{"formula": "LuScO3", "sg": "P3m1", "case": "(11-20) surface, 6.9 Å film", "xc": "LDA", "ionization potential (IP) [eV]": 5.0}
{"formula": "BAs", "sg": "P63/mmc", "case": "sheet, 2 layers", "xc": "GGA-PBE", "ionization potential (IP) [eV]": 4.9}
{"formula": "NaSbTe₂", "sg": "P3m1, trigonal", "case": "(11-20) surface, 10.4 Å film", "xc": "HSE06@PBE", "remark": "doubtful: the cells may differ in a second way, such as a distortion that only some of them made, so their differences needn't come from the stated change", "ionization potential (IP) [eV]": 5.3}
{"formula": "Si₃GeC₄", "case": "atomically thin sheet", "xc": "revTPSS", "ionization potential (IP) [eV]": 5.0}
{"formula": "wurtzite indium nitride", "case": "(11-20) surface, 3.5 Å film", "xc": "GGA-PBEsol", "ionization potential (IP) [eV]": 5.5}
{"formula": "InSe", "case": "sheet", "xc": "PBE0@PBE", "ionization potential (IP) [eV]": 6.8}
{"formula": "Sc₂GaN₃", "case": "(10-10) slab, about 8 Å thick ({211} on the underlying cubic axes), with Bi for the outermost Sc", "xc": "GGA-PBE", "ionization potential (IP) [eV]": 4.2}
{"formula": "indium phosphide", "case": "(110) slab, about 8 Å thick, with As for the outermost P", "xc": "GGA-PBEsol", "ionization potential (IP) [eV]": 4.9}
{"formula": "InBP₂", "sg": "R3m, rhombohedral", "case": "(11-20) surface, 5.4 Å film", "xc": "GGA-PBEsol", "ionization potential (IP) [eV]": 4.3}
{"formula": "LiSbSe₂", "sg": "Cm, monoclinic", "case": "(010) surface, 11.2 Å film", "xc": "LDA", "ionization potential (IP) [eV]": 4.9}
{"formula": "Pb₂TiSnO₆", "sg": "Amm2, orthorhombic", "case": "(010) surface, 16.0 Å film", "xc": "GGA-PBE", "ionization potential (IP) [eV]": 5.3}
{"formula": "sinoite (disilicon dinitride oxide)", "case": "(010) surface, 11.0 Å film", "xc": "PBE+D3(BJ)", "ionization potential (IP) [eV]": 6.6}
{"formula": "SrCaZn4P4", "sg": "C2/m", "case": "(010) surface, 8.0 Å film", "xc": "HSE06@PBE", "ionization potential (IP) [eV]": 4.5}
{"formula": "AlSb", "sg": "F-43m", "case": "(110) surface, 13.1 Å film", "observed": "ionisation energy = 5.22 eV ((110) face)", "xc": "GGA-PBEsol", "ionization potential (IP) [eV]": 4.9}
{"formula": "YScN₂", "sg": "P4/mmm, tetragonal", "case": "(110) surface, 7.0 Å film", "xc": "HSE", "ionization potential (IP) [eV]": 3.7}
{"formula": "InGaSe₂", "sg": "Cm, monoclinic", "case": "atomically thin sheet, 2 layers", "xc": "PBE+D3", "remark": "doubtful", "ionization potential (IP) [eV]": 5.6}
{"formula": "WMoTe₄", "sg": "Pmma, orthorhombic", "case": "atomically thin sheet, 2 layers", "xc": "vdW-DF2", "ionization potential (IP) [eV]": 5.0}
{"formula": "CdZnTe₂", "sg": "P3m1, trigonal", "case": "(11-20) surface, 6.8 Å film", "xc": "PBE+D3(BJ)", "ionization potential (IP) [eV]": 5.4}
{"formula": "SnSi₅", "sg": "Imm2, orthorhombic", "case": "(010) surface, 11.9 Å film, hydrogen-capped", "xc": "GGA-PBE", "ionization potential (IP) [eV]": 4.3}
{"formula": "alpha-cristobalite-like CO2", "sg": "P41212", "case": "(001) surface, 8.5 Å film", "xc": "GGA-PBE", "ionization potential (IP) [eV]": 9.1}
{"formula": "MgZn₃S₂Se₂", "sg": "P3m1, trigonal", "case": "(11-20) surface, 5.9 Å film", "xc": "HSE06@PBE", "ionization potential (IP) [eV]": 6.7}
{"formula": "Sr₂ZrSnO₆", "sg": "I4/m, tetragonal", "case": "(100) surface, 5.8 Å film", "xc": "HSE06@PBE", "ionization potential (IP) [eV]": 6.6}
{"formula": "γ-gallium selenide", "case": "atomically thin sheet, 2 layers", "observed": "GaSe (phase not stated): ionisation energy = 5.4 eV", "xc": "PBEsol+D3(BJ)", "ionization potential (IP) [eV]": 5.4}
{"formula": "InGaN2", "sg": "Pmn21", "case": "(100) surface, 8.5 Å film", "xc": "HSE06@PBE", "ionization potential (IP) [eV]": 6.2}
{"formula": "diamond cubic silicon", "case": "(111) surface, 6.3 Å film, hydrogen-capped", "xc": "GGA-PBEsol", "ionization potential (IP) [eV]": 4.9}
{"formula": "Mg3Zn2HgO6", "sg": "C2", "case": "(100) surface, 4.9 Å film", "xc": "r2SCAN+SOC", "ionization potential (IP) [eV]": 6.0}
{"formula": "HInO₂", "sg": "Pmn2₁, orthorhombic", "case": "(100) surface, 8.1 Å film", "xc": "LDA", "ionization potential (IP) [eV]": 6.5}
{"formula": "potassium iodide", "case": "(001) slab, about 11 Å thick", "xc": "optB88-vdW", "ionization potential (IP) [eV]": 5.5}
{"formula": "AgCuCl₂", "sg": "P3m1, trigonal", "case": "(11-20) surface, 3.9 Å film", "xc": "HSEsol", "ionization potential (IP) [eV]": 6.3}
{"formula": "InGa4As5", "sg": "R3m", "case": "(11-20) surface, 6.1 Å film", "xc": "GGA-PBEsol", "ionization potential (IP) [eV]": 5.0}
{"formula": "SnGeSe₂", "sg": "Pmc2₁, orthorhombic", "case": "atomically thin sheet, 3 layers", "xc": "LDA", "remark": "doubtful", "ionization potential (IP) [eV]": 4.1}
{"formula": "BaSrF₄", "sg": "R-3m, rhombohedral", "case": "(11-20) surface, 4.3 Å film", "xc": "revTPSS", "ionization potential (IP) [eV]": 6.9}